{"compound": "C4H4GaI3N2", "space_group": "P-1", "system": "-1.2% biaxial strain in the (010) plane", "method": "HSE06+D3(BJ)", "remark": "doubtful", "electron effective mass [mₑ]": 4.84}
{"compound": "Co8Li3ZnGe4", "space_group": "I4/mmm", "method": "LDA (VWN)", "mean density of states in a window of roughly ±0.4 eV centred on EF [states/eV per atom]": 0.675}
{"compound": "fcc Ni", "system": "+1% equibiaxial strain in (110)", "method": "OFR2", "V/N [Å3/atom]": 11, "experiment": "unstrained Ni (Fm-3m): volume 10.94 Å³/atom (293 K, diffraction)"}
{"compound": "Fe₆Si", "space_group": "R3̄m", "system": "at p = 7.5 GPa", "method": "OFR2", "mean density of states in a window of roughly ±0.2 eV centred on EF [states/eV per atom]": 0.831, "spin polarization near EF [%]": 27.19, "highest spin moment of any atom [μB]": 2.256}
{"compound": "Pt₃Cu₂", "space_group": "R3̄m", "method": "WC", "mean density of states in a window of roughly ±0.2 eV centred on EF [states/eV per atom]": 0.894}
{"compound": "W2Mo2Se3Te5", "space_group": "P3m1", "system": "-3% biaxial strain in the (0001) plane", "method": "r2SCAN+rVV10", "a-axis length [Å]": 3.351, "lattice parameter c [Å]": 28.00, "calculated density [g/cm³]": 8.747, "⟨dNN⟩ [Å]": 2.616, "distance from tungsten to the closest atom in its first coordination shell [Å]": 2.535, "longest W–neighbour distance in the first coordination sphere [Å]": 2.706}
{"compound": "TaNb₂Mo₁₃", "space_group": "P4/mmm", "method": "r2SCAN+SOC", "remark": "doubtful", "mean density of states in a window of roughly ±0.4 eV centred on EF [states/eV per atom]": 0.448}
{"compound": "Sn₂SSe", "space_group": "P4/mmm", "system": "lattice fixed to that of Pb₂SSe", "method": "r²SCAN", "⟨dNN⟩ [Å]": 3.038, "avg. NN distance at the Sn site (6 neighbors) [Å]": 3.040}
{"compound": "TaMo₂W₃Al₂", "space_group": "C2", "system": "(001)-plane biaxial strain: -1.5%, cell clamped out of plane", "method": "r²SCAN", "⟨dNN⟩ [Å]": 2.542, "distance from molybdenum to the closest atom in its first coordination shell [Å]": 2.456, "longest Mo–neighbour distance in the first coordination sphere [Å]": 3.062}
{"compound": "NaScSe2", "space_group": "P3m1", "method": "PET-OMat-S (machine-learned potential)", "remark": "doubtful: the cell is unstable against strain in DFT", "single-crystal elastic constant C11 [GPa]": 73.96, "single-crystal elastic constant C12 [GPa]": 21.74, "single-crystal elastic constant C13 [GPa]": 23.58, "single-crystal elastic constant C33 [GPa]": 80.45, "single-crystal elastic constant C44 [GPa]": -8.92}
{"compound": "Zr₆InBi", "space_group": "Pm3̄", "method": "HSE12s", "calculated Eg [eV]": 0.0}
{"compound": "ilmenite ZnSnO₃", "system": "-3% uniaxial deformation along [0001], cell otherwise fixed", "method": "HSE06", "calculated smallest direct gap [eV]": 3.578, "mh* (harmonic average over directions) [mₑ]": 2.990, "energy relative to the unstrained structure [meV atom⁻¹]": 8.057, "uniaxial stress (tension positive) [GPa]": -7.173, "experiment": "unstrained ZnSnO3 (R-3): band gap 3.7 eV (powder, optical absorption)"}
{"compound": "Fe₂Pt₃Pd₂", "space_group": "C2/m", "system": "lattice fixed to that of Fe₂Pt₃Ni₂", "method": "r²SCAN", "mean density of states in a window of roughly ±0.2 eV centred on EF [states/eV per atom]": 0.762, "spin polarization near EF [%]": -36.25, "highest spin moment of any atom [μB]": 3.228}
{"compound": "HfS₃", "space_group": "Cmcm", "method": "N12", "electron effective mass [mₑ]": 0.64}
{"compound": "Nb₈Sn₃AuC₄", "space_group": "Imm2", "system": "at p = 6 GPa", "method": "optB86b-vdW", "mean density of states in a window of roughly ±0.4 eV centred on EF [states/eV per atom]": 0.500}
{"compound": "NiGe", "space_group": "C2/m", "system": "+0.5% biaxial strain in the (001) plane", "method": "MACE-MPA-0 (machine-learned potential)", "V/N [Å3/atom]": 14, "experiment": "unstrained NiGe (Pnma): volume 13.40 Å³/atom (diffraction)"}
{"compound": "Nb₄InSnC₂", "space_group": "P6̄m2", "method": "PET-OMAD-S (machine-learned potential)", "single-crystal elastic constant C44 [GPa]": 95.62, "polycrystalline Poisson's ratio ν (Hill average)": 0.277, "longitudinal sound speed in the polycrystalline material [km s⁻¹]": 5.551, "polycrystalline transverse sound velocity [km s⁻¹]": 3.083, "θD^el [K]": 409.8}
{"compound": "Ca5PdCu4", "space_group": "P4/mmm", "method": "PET-OMAD-S (machine-learned potential)", "arithmetic mean of the Voigt and Reuss shear moduli [GPa]": 21.32, "Young's modulus E in the Hill approximation [GPa]": 55.25, "single-crystal elastic constant C11 [GPa]": 68.07, "single-crystal elastic constant C12 [GPa]": 34.34, "single-crystal elastic constant C13 [GPa]": 33.52, "single-crystal elastic constant C33 [GPa]": 66.96}
{"compound": "double perovskite Sr2AlTaO6", "space_group": "Fm-3m", "system": "+1.5% biaxial strain in the (110) plane, other dimensions held", "method": "vdW-DF3-opt2", "mh* (harmonic average over directions) [mₑ]": 1.169}
{"compound": "Mg₇Sn", "space_group": "Fm3̄m", "system": "(001)-plane biaxial strain: +3%, cell clamped out of plane", "method": "r²SCAN", "⟨dNN⟩ [Å]": 3.215, "distance from magnesium to the closest atom in its first coordination shell [Å]": 3.215, "longest Mg–neighbour distance in the first coordination sphere [Å]": 3.262}
{"compound": "Au₂CdGeSe₂Te₂", "space_group": "Fmm2", "method": "PBEsol", "mean density of states in a window of roughly ±0.2 eV centred on EF [states/eV per atom]": 0.147}
{"compound": "HfOSe", "space_group": "P4/nmm", "system": "-2.25% equibiaxial strain in (110)", "method": "r²SCAN", "V/N [Å3/atom]": 14}
{"compound": "Li4NiN2", "space_group": "Immm", "method": "HSE06", "remark": "not the ground state", "V/N [Å3/atom]": 12}
{"compound": "GeSiO₄", "space_group": "Fdd2", "system": "+3% strain applied along the [001] axis", "method": "HSE06+BSE", "electron–hole binding energy of the lowest direct excitonic state [eV]": 1.260, "n at 589 nm including e–h interaction": 1.619}